| formula | space group | system | method | remark | result | expt. |
|---|---|---|---|---|---|---|
| Li2PbF6 | R3 | - | DFT-r2SCAN | - | E_f -2.61 eV per atom | - |
| Heusler AlCo2Ta | - | - | DFT-r2SCAN | - | density of states N(E) averaged over approximately E_F ± 0.2 eV 0.200 states/eV per atom; average Fermi velocity 4.908 10⁵ m/s; spin polarization P close to the Fermi level 100 %; largest single-site spin moment (m_max) 1.155 μ_B | ordered moment = 0.75 μB (for Co) |
| MnFe2MgN | P4/mmm | - | sX-LDA | - | largest single-site spin moment (m_max) 3.933 μ_B | - |
| MgSbTe2Br | No. 12 | - | DFT-r2SCAN | - | E_f -0.76 eV per atom | - |
| InNbH5 | Imma | - | DFT-PBEsol | - | volume per atom 9.5 Å^3/atom | - |
| KAuCdS2 | P2/c | - | DFT-r2SCAN | - | E_f -0.85 eV per atom | - |
| Cr2V5Zr | No. 139 | - | DFT-HSE06 | - | volume per atom 13.5 Å^3/atom | - |
| Ni2AgCu2Al5 | C2/m | - | DFT-r2SCAN | - | density of states N(E) averaged over approximately E_F ± 0.2 eV 0.267 states/eV per atom | - |
| InPd3NiSb | No. 156 | - | MACE-MPA-0 (machine-learned potential) | without LO-TO splitting | highest-frequency Γ mode without LO–TO splitting 186 cm^-1 | - |
| Hg3BeS4 | No. 215 | - | DFT-HSE06 | doubtful: it includes the strain energy of another functional's geometry | E_f -0.40 eV per atom | - |
| NbPt3 | I4/mmm | +2.4% biaxial strain in the (001) plane | AM05 | - | average Fermi velocity 4.367 10⁵ m/s | - |
| TeOBr4 | No. 87 | - | B3PW91 | - | theoretical minimum direct energy gap 1.352 eV | - |